{"formula": "Ba2ZnGa", "sg": "P4/mmm", "xc": "HSE06", "remark": "without LO-TO splitting", "ω_max(Γ) [cm^-1]": 102}
{"formula": "TaIrTiAl", "sg": "F-43m, cubic", "xc": "PBEsol+DMFT", "remark": "not the ground state", "long-time d-shell moment in the paramagnet (maximum over sites) [μ_B]": 1.390, "maximum short-time (τ = 0) d-shell moment [μ_B]": 2.030}
{"formula": "AgAlTe2", "sg": "I-42d", "experiment": "band gap 2.35 eV (chalcopyrite)", "xc": "HSE06", "calculated minimum vertical band gap [eV]": 2.074}
{"formula": "YPdRhGe2", "sg": "I-4m2, tetragonal", "xc": "r2SCAN", "room-temperature resistivity [μΩ-cm]": 34}
{"formula": "Sr2Zn3", "sg": "P-3m1, trigonal", "xc": "PBEsol+D3(BJ)", "formation enthalpy [eV atom⁻¹]": -0.1}
{"formula": "MoC", "sg": "Cmcm, orthorhombic", "xc": "vdW-DF2", "mean density of states in a window of roughly ±0.2 eV centred on EF [states/eV per atom]": 0.589, "average Fermi velocity [10⁵ m/s]": 5.081}
{"formula": "V2WTi", "sg": "Fm-3m, cubic", "case": "at 3 GPa", "xc": "SevenNet-0 (machine-learned potential)", "remark": "without LO-TO splitting", "ω_max(Γ) [cm^-1]": 181}
{"formula": "Ti3Si4", "sg": "I4/mmm, tetragonal", "case": "in the unit cell of W3Si4", "xc": "optPBE-vdW", "mean density of states in a window of roughly ±0.2 eV centred on EF [states/eV per atom]": 0.905}
{"formula": "LiCuS", "sg": "P-6m2, hexagonal", "xc": "r2SCAN", "V/N [A^3/atom]": 15}
{"formula": "Na4InI5", "sg": "Immm, orthorhombic", "xc": "HSE06", "volumetric mass density [g/cc]": 3.843, "average nearest-neighbor distance ⟨dNN⟩ [Å]": 3.248, "a [Å]": 4.635, "unit cell dimension b [Å]": 6.681, "unit-cell parameter c [Å]": 23.48, "In-site bond length averaged over the 6 nearest neighbours [Å]": 3.427}
{"formula": "ZrGe2O6", "sg": "P-31m, trigonal", "case": "under +2.25% shear between [11-20] and [0001]", "xc": "PBEsol", "remark": "without LO-TO splitting", "ω_max(Γ) [cm^-1]": 747}
{"formula": "SrPt2Zn3", "sg": "P6/mmm, hexagonal", "case": "under +2.25% shear between [11-20] and [1-100]", "xc": "HSE06", "calculated band gap [eV]": 0.0}
{"formula": "Li2Al", "sg": "Cmmm, orthorhombic", "xc": "r2SCAN", "V/N [A^3/atom]": 16}
{"formula": "Fe3PtCo2", "sg": "Cmmm, orthorhombic", "xc": "PBEsol", "VRH shear modulus G [GPa]": 76.24, "aggregate Young's modulus Y (VRH) [GPa]": 203.1, "largest local magnetic moment (spin contribution) [μ_B]": 2.624, "Poisson's ratio (Hill)": 0.332, "longitudinal acoustic velocity (polycrystalline average) [km/s]": 5.173, "polycrystalline transverse sound velocity [km/s]": 2.593}
{"formula": "AgSO3", "sg": "P2_1/m, monoclinic", "xc": "r2SCAN", "volumetric mass density [g/cc]": 4.986, "average nearest-neighbor distance ⟨dNN⟩ [Å]": 1.708, "unit cell dimension b [Å]": 6.595, "unit-cell parameter c [Å]": 6.614, "β angle of the conventional unit cell [°]": 95.17, "mean first-shell distance at the S site [Å]": 1.723}
{"formula": "RbKZnSn", "sg": "P2_1/m, monoclinic", "case": "+3.6% isotropic strain within the (001) plane", "xc": "HSE06", "V/N [A^3/atom]": 39}
{"formula": "SrCa3TeS3", "sg": "Amm2, orthorhombic", "xc": "vdW-DF-cx", "enthalpy of mixing ΔH_mix from the Cmmm end members SrCa3S4 and SrCa3Te4 [meV per atom]": 61.78}
{"formula": "Ti3Ga5", "sg": "Pmmm", "xc": "r2SCAN", "V/N [A^3/atom]": 15}
{"formula": "V2PtS2Se4", "sg": "P3m1", "xc": "HSE06", "mean density of states in a window of roughly ±0.2 eV centred on EF [states/eV per atom]": 0.234, "electron spin polarization in an energy window around EF [%]": 52.94, "largest local magnetic moment (spin contribution) [μ_B]": 1.690}
{"formula": "InP", "case": "+2% isotropic strain within the (110) plane", "experiment": "unstrained InP (F-43m): volume 25.41 Å³/atom (diffraction)", "xc": "Vashishta (force field)", "V/N [A^3/atom]": 26}
{"formula": "HfPt", "sg": "P21/m", "experiment": "HfPt (Pm-3m): volume 16.85 Å³/atom (diffraction)", "xc": "MACE-MPA-0 (machine-learned potential)", "V/N [A^3/atom]": 19}
{"formula": "BaTi2N3", "sg": "Immm, orthorhombic", "xc": "HSE03", "calculated band gap [eV]": 0.0}
{"formula": "LaPdGa", "sg": "Imm2, orthorhombic", "xc": "PBEsol", "formation enthalpy [eV atom⁻¹]": -0.8}
{"formula": "CsGeSbBr6", "sg": "P312", "xc": "PBEsol", "K0 [GPa]": 12}